Computed values

crystal  space group  system  theory  remark  result  measured
orthorhombic BaSrPdO₃  Imm2  at 6 GPa  PBEsol  -  computed Eg (direct) 0.695 eV  -
orthorhombic CoGe₂  Cmce  -  TPSS  -  DOS within ~0.4 eV of EF 0.404 states/eV per atom  -
orthorhombic WSnS₄  Pmma  -0.5% uniaxial strain parallel to [010]  PBE+D3(BJ)  -  atomic volume 20 Å³ per atom  -
Ga3AlN4  Cm  +1.2% uniaxial strain along [001]  HSE06@PBE  -  computed VBM–CBM gap 3.7 eV  Al0.25Ga0.75N (alloy, amorphous): optical gap 4.1 eV (film, from transmission cutoff near 300 nm, UV-visible transmission)
monoclinic ordered W₀.₅Mo₀.₅O₃  P2₁  +2% biaxial strain parallel to (001), zero out-of-plane strain  PBE  doubtful  mh* (harmonic average over directions) 1.474 m_e  -
monoclinic Pd₃Ag₃Sn₂  Pm  lattice parameters set to Ni₃Ag₃Sn₂ values  PBEsol  -  mean NN distance 2.577 angstrom; mean first-shell distance at the Pd site 2.703 angstrom  -
rhombohedral Co₃NiSi₈  R3̄m  at 5 GPa  PET-OMAD-S (machine-learned potential)  -  atomic volume 12 Å³ per atom  -
Ba2LaNbO6  Fm-3m  on the lattice of Ba2YNbO6  PBE  -  Hill-averaged Poisson ratio 0.336; longitudinal sound speed in the polycrystalline material 6.318 km/s; transverse acoustic velocity vT in polycrystalline form 3.142 km/s; elastic Debye temperature θD 421.3 K  -
monoclinic CoNiO₂  P2/m  (010)-plane biaxial strain: -3%  PBEsol  -  total magnetic moment per atom 0.0 μ_B/atom  -
hexagonal ordered Ge₀.₂₅Si₀.₇₅  P6̄m2  (112̄0)-plane biaxial strain: +0.75%  GFN1-xTB (tight binding)  without LO-TO splitting  ω_max(Γ) 436 cm^-1  Ge0.25Si0.75 (diamond-type random alloy, Fd-3m): highest zone-centre phonon 502 cm⁻¹ (film, 300 K, Raman scattering)
tetragonal BaCaHf₂O₆  P4/mmm  -  HSE06@PBE  -  computed Eg (direct) 5.758 eV  -
cubic Cs₃Sb  Fm3̄m  -2% uniaxial strain parallel to [110]  HSE06@PBE  -  computed VBM–CBM gap 1.2 eV  unstrained Cs3Sb (DO3, Fm-3m): band gap 1.6 eV
kappa-Ga₂O₃  -  -  r²SCAN  -  computed VBM–CBM gap 3.2 eV  band gap 4.9 eV (κ)
monoclinic Mg₃HgZn₂O₆  Cm  -  MACE-MPA-0 (machine-learned potential)  -  atomic volume 13 Å³ per atom  -
Bi2Ga2Al2S9  Pbam  -  PBE+D3(BJ)  -  CBM effective mass 0.21 m_e  -
trigonal Cr₂WMoN₄  P3m1  -  r²SCAN  doubtful  DOS within ~0.4 eV of EF 0.571 states/eV per atom  -
hexagonal Co₄GeTi  P6̄m2  -  optB86b-vdW  doubtful: it includes the strain energy of another functional's geometry  formation energy from the elements -0.2 eV per atom  -
trigonal Hg₂Mn₂SeTe₃  P3m1  -  PBE  doubtful  spin polarization near the Fermi level 6.89 %  -
tetragonal WB  -  (001)-plane biaxial strain: -2%  PBE  doubtful: the run may have ended in a false, metastable or unconverged electronic or spin state  computed VBM–CBM gap 0.0 eV  unstrained WB (I41/amd): band gap 0 eV (a metal, no gap)
cubic PbSiO₃  Pm3̄m  -  GLLB-SC  -  computed Eg (direct) 4.636 eV  -
ZrV4C3  P63/mmc  at 5 GPa  PBEsol  -  atomic volume 11 Å³ per atom  -
Al3NiN  Pm-3m  -  SevenNet-l3i5 (machine-learned potential)  without LO-TO splitting  ω_max(Γ) 562 cm^-1  -
WSiC2  P3m1  -3.6% biaxial strain in the (0001) plane, other dimensions held  r²SCAN  -  total density of states (TDOS) at EF 0.290 states/eV per atom; average Fermi velocity 4.524 10⁵ m/s  -
hexagonal Ni₂Ga  P6₃/mmc  -  LDA  -  atomic volume 11 Å³ per atom  -
Pb6Ge5Sn  P3m1  -  MACE-MPA-0 (machine-learned potential)  doubtful: it relaxed to a cell whose proportions differ from the given one's by over 8%  atomic volume 30 Å³ per atom  -
orthorhombic Se  Pmma  (001)-plane biaxial strain: -3%  r2SCAN+D3(BJ)  doubtful  E_strained − E_unstrained 22.78 meV/atom  -
trigonal Mo₄Cr₂CN  P3̄m1  -  PW91  doubtful: it includes the strain energy of another functional's geometry  formation energy from the elements 0.1 eV per atom  -
cubic Fe  Im3̄m  (001)-plane biaxial strain: -1.6%  EAM (force field)  -  atomic volume 11 Å³ per atom  unstrained Fe (Im-3m): volume 11.73 Å³/atom (diffraction)
SnGeSi10  Cm  -1% biaxial strain in the (100) plane  PBEsol  -  CBM effective mass 0.27 m_e  -
YAl4BN6  P3m1  -  LDA  -  formation energy from the elements -1.4 eV per atom  -
orthorhombic ZrPtSi  Pnma  -  PBE  -  ρ_calc 10.52 g/cm³; mean NN distance 2.589 angstrom; unit-cell edge length a 6.647 angstrom; cell parameter along the b axis 3.926 angstrom; cell parameter along the c axis 7.609 angstrom; average distance from the Zr site to its 15 nearest neighbors 3.070 angstrom  a = 6.597, b = 3.902, c = 7.54 Å (powder XRD, on the paper's own axes)
trigonal ordered Ga₀.₅Al₀.₅P  P3m1  -  r²SCAN  -  bulk modulus K 89 GPa  -